First-principles data

wurtzite ZnO (No. 186) by DFT-r2SCAN => atomic volume 11.8 Å³ per atom; vs experimental value: volume 11.80 Å³/atom (diffraction)
Mg4Pd2Ag3 (P-3m1), (10-10) surface, 7.8 Å film by r2SCAN+D3(BJ)-ATM (remark: doubtful) => density of states N(E) averaged over approximately E$_F$ ± 0.2 eV 0.345 states/eV per atom
Au3Ag (P-6m2) by DFT (LDA) => calculated bandgap 0.00 eV
molybdenum zinc indium fluoride MoZnInF$_6$ (No. 149), neutral point defect $\mathrm{Cu_{i}}$, 27 atoms per supercell by DFT-HSE06 (remark: doubtful) => calculated largest E$_g$ near the Fermi energy 1.597 eV
Ta3NbC5 (Cm) by DFT-r2SCAN => average distance d$_{avg}$ from Ta to the 6 nearest atoms 2.205 angstrom, average distance d$_{avg}$ from Nb to the 6 nearest atoms 2.213 angstrom
HgZn$_3$S$_3$Te (No. 8), neutral point defect $\mathrm{V_{Hg}}$, 32 atoms per supercell by mTASK (remark: doubtful: the moment doesn't fit the electron count, so bands are partly filled on this k-mesh) => total spin moment per cell 0.668 Bohr magnetons, maximum site-projected spin moment 0.136 Bohr magnetons
Na$_6$CrFeSi$_2$C$_2$O$_{14}$ (No. 6) by BEEF-vdW (remark: not the ground state) => calculated bandgap 0.38 eV
La-Pt-Cu-Ga compound LaPt$_4$CuGa$_2$ (No. 166), (11$\bar{2}$0) face, t$_{film}$ = 10.6 Å by BEEF-vdW => work function Φ 4.61 eV
CdSn4Te5 (I4/mmm), neutral Te vacancy (next to 1 Cd and 5 Sn), 50-atom cell, from the pure elements by WC (remark: doubtful: it includes the strain energy of another functional's geometry) => E$_f$ 2.25 eV
antiferrodistortive SrTiO$_3$, point defect $\mathrm{Lu_{Ti}}$, substituted fraction x = 1/8 by DFT-PBEsol (remark: doubtful: the moment doesn't fit the electron count, so bands are partly filled on this k-mesh) => total spin moment per cell 0.504 Bohr magnetons, maximum site-projected spin moment 0.030 Bohr magnetons
W2S3Se (Pc) by HSE06+D3 => average layer spacing d$_{avg}$ 6.397 angstrom
Co-Pt compound CoPt (No. 141), (110) face, t$_{film}$ = 9.2 Å by DFT-HSE06 => work function Φ 4.63 eV
Fe-Co-Pt-Ni compound FeCoPt$_4$Ni$_4$ (No. 99) by PET-OMat-S (machine-learned potential) (remark: without LO-TO splitting) => highest phonon wavenumber at q = 0 (without LO–TO splitting) 260 cm-1
ZrNH (No. 216), (110) face, t$_{film}$ = 7.0 Å by DFT-HSE06 => calculated E$_g$^dir 2.549 eV
lithium lanthanum iron oxide LiLa$_2$FeO$_6$ (No. 148), neutral point defect $\mathrm{Li_{i}}$, 40 atoms per supercell, pure elements as reference by DFT-HSE06 (remark: not the ground state; doubtful: it includes the strain energy of another functional's geometry) => E$_f$ -0.76 eV
magnesium mercury zinc telluride MgHg$_2$Zn$_2$Te$_5$ (No. 160), (11$\bar{2}$0) face, t$_{film}$ = 8.9 Å by DFT-HSE06 => calculated bandgap 2.02 eV
Ta-Rh-Ni compound TaRh$_2$Ni (No. 123), neutral point defect $\mathrm{H_{i}}$, 32 atoms per supercell by r2SCAN-L => density of states N(E) averaged over approximately E$_F$ ± 0.4 eV 0.627 states/eV per atom
indium gallium arsenide In$_2$GaAs$_3$ (No. 146), point defect $\mathrm{Fe_{Ga}}$ (site 1 of 2), substituted fraction x = 1/4 by DFT-HSE06 => calculated largest E$_g$ near the Fermi energy 0.541 eV, calculated energy gap between occupied and unoccupied states 0.541 eV, total spin moment per cell 5 Bohr magnetons, maximum site-projected spin moment 3.767 Bohr magnetons
chromium tin silicide Cr$_2$SnSi$_3$ (No. 5) by DFT-PBEsol => atomic volume 13.4 Å³ per atom
hafnium titanium oxide HfTi$_3$O$_8$ (No. 21), neutral point defect $\mathrm{Hf_{Ti}}$ (site 2 of 2), 36 atoms per supercell by DFT-r2SCAN => average outward displacement of the defect's nearest neighbors 0.078 angstrom, largest host-atom relaxation distance 0.091 angstrom
La-Y-Al compound LaY$_4$Al$_5$ (No. 123), neutral point defect $\mathrm{V_{Y}}$ (site 1 of 2), 40 atoms per supercell, pure elements as reference by DFT (LDA) (remark: doubtful: it includes the strain energy of another functional's geometry) => E$_f$ 2.24 eV
Mg2CuNiGe2 (Ibam) by MACE-MPA-0 (machine-learned potential) (remark: without LO-TO splitting) => highest phonon wavenumber at q = 0 (without LO–TO splitting) 245 cm-1
Cr-Co compound CrCo$_5$ (No. 38) by PBEsol+DMFT => largest lasting magnetic moment of any d shell in the paramagnetic regime 0.458 Bohr magnetons, max. instantaneous d moment 2.048 Bohr magnetons, mass enhancement factor 1.687
RuRh3 (Pm-3m) by DFT-r2SCAN => density of states N(E) averaged over approximately E$_F$ ± 0.4 eV 1.212 states/eV per atom